DFT results

Crystal; Case; Functional; Calculated lowest direct bandgap [eV]; measured
hexagonal BN; P63/mmc symmetry prior to optimization; hybrid DFT (HSE06); 4.810; BN (hexagonal layered, P63/mmc): smallest direct gap 6.36 eV (film, 300 K, photocurrent excitation spectroscopy)